Computed values

Experimentally, WN (P-6m2) has a volume of 10.23 Å³/atom (diffraction). With r2SCAN, we obtain for tungsten mononitride (space group Pm-3m, cubic) a volume of 11.5 Å³/atom.
Calculations on LaAuAgGe2 (space group I-4m2, tetragonal) with HSE06 yield a calculated band gap of 0.00 eV.
With rVV10, we obtain for MgSnAt4 (space group C2/m, monoclinic) a bulk modulus of 18 GPa.
Calculations on the Na(Ni) defect in gamma-nickel(II) orthosilicate (substitution level 1/16) with HSE06 yield a calculated widest gap near the Fermi level of 4.131 eV, a calculated gap between filled and empty levels of 0.000 eV, a net spin moment of the cell of 29 μB and a largest spin moment on one atom of 1.700 μB.
With vdW-DF-cx, we obtain for the (10-10) facet of Ca2VIr3 (space group P63/mmc, hexagonal) (d_slab = 4.7 Å) a work function of 2.06 eV.
With rev-vdW-DF2, we obtain for ZrS2 (space group P63mc) a volume of 22.7 Å³/atom.
Calculations on Ta4GaSe4S4 (space group F-43m) with optB88-vdW yield a volume of 21.7 Å³/atom.
With r2SCAN, we obtain for the H(i)^× defect in AcMoGeO6 (space group P312, trigonal) (27-atom supercell, referenced to the pure elements) (remark: doubtful: it includes the strain energy of another functional's geometry) a formation energy of 0.23 eV.